Computed values

Calculations on Cu2CdSiSe4 [I-42m] with HSEsol yield a volume of 21.9 Å³/atom.
With r2SCAN, we obtain for BiTaO3Se [P21/m] a volume of 19.0 Å³/atom.
With r2SCAN, we obtain for AuInBi [F-43m] a volume of 26.6 Å³/atom.
Calculations on BaIr2Ga2 [I4/mmm] with r2SCAN yield a volume of 20.6 Å³/atom.
Calculations on CaNi2O4 [Imma] with r²SCAN+U yield a volume of 11.5 Å³/atom.
With r2SCAN, we obtain for Cs3Cu4O8 [P-1] a volume of 18.8 Å³/atom.
Calculations on Mg3Ir [P63/mmc] with r2SCAN yield a volume of 17.2 Å³/atom. Measurements on it find a volume of 18.43 Å³/atom (diffraction).
Calculations on UPtSb [Imm2] with PBE yield a volume of 22.9 Å³/atom.